DFT results

DFT (PBE) predicts that LiBiO$_{2}$ (lithium bismuth oxide) in P6$_{3}$/mmc, No. 194 has a heat of formation of -1.35 eV/atom. r2SCAN meta-GGA gives TaW$_{2}$N$_{3}$ (tantalum tungsten nitride) in P$\bar{6}$2c, No. 190 a N(E) within ~0.4 eV of E$_{F}$ of 0.448 states/eV per atom. DFT-LDA gives NaSr$_{2}$SiBr in P4mm, No. 99 a N(E) within ~0.2 eV of E$_{F}$ of 0.197 states/eV per atom. DFT (PBE) gives KLiHI in P4mm, No. 99 (+3% biaxial strain in the (100) plane) (remark: doubtful) a CBM effective mass of 0.62 m0. DFT (PBE) predicts that Cs$_{2}$TaNbO$_{6}$ (cesium tantalum niobium oxide) in Pmm2, No. 25 (-2.4% biaxial strain in the (001) plane) (remark: doubtful) has a CBM effective mass of 0.54 m0. DFT (PBE) predicts that Li$_{3}$FeF$_{6}$ (lithium iron fluoride) in R$\bar{3}$, No. 148 has a maximum site-projected spin moment of 4.162 μB. PET-OMat-S (machine-learned potential) predicts that TiTaSiGe in Pmmm, No. 47 (+2% biaxial strain in the (001) plane, other dimensions held) has a total energy per atom referenced to zero strain of 11.26 meV/atom and an average in-plane normal stress (+ tensile, − compressive) of 5.531 GPa. DFT (PBE) predicts that SrPbZrSnO6 in I-4 has a heat of formation of -2.34 eV/atom. PET-OMat-S (machine-learned potential) predicts that MnAl intermetallic in Pm$\bar{3}$m, No. 221 has a volume of 12.7 Å³ per atom. mBJ predicts that CuPt-ordered InGaP2 in R3m (-0.75% biaxial strain in the (0001) plane) has a m$_{h}$* (harmonic average over directions) of 0.278 m0. GW (G0W0@PBE) gives SrZnNF in P4/nmm, No. 129 a calculated bandgap of 2.34 eV. r2SCAN meta-GGA predicts that VMn$_{2}$Hf intermetallic in Fm$\bar{3}$m, No. 225 (remark: doubtful) has a net magnetization of 0.67 μB per atom. r2SCAN+rVV10 predicts that Ga2Se2Te in R-3m has a volume of 23.6 Å³ per atom. Measurements on Ga2Se2Te (I41md) find a volume of 28.26 Å³/atom (diffraction). DFT (PBEsol) predicts that Fe$_{3}$Pt$_{2}$Ni$_{3}$ intermetallic in P4mm, No. 99 has a net magnetization of 1.40 μB per atom. rev-vdW-DF2 predicts that Sn$_{2}$Cd$_{2}$SeTe$_{3}$ in Pmm2, No. 25 (+1.2% uniaxial strain along [001]) has a lattice constant a of 4.296 Å, a lattice parameter b of 12.33 Å, a c lattice constant of 4.391 Å, a theoretical density of 6.599 g/cc, a mean nearest-neighbour (NN) spacing of 2.996 Å and a shortest Sn–neighbor distance in the first coordination shell of 2.896 Å. HSE03 predicts that TiSnO$_{4}$ (titanium tin oxide) in P6$_{3}$mc, No. 186 has a calculated direct gap E$_{g}$,dir of 5.429 eV.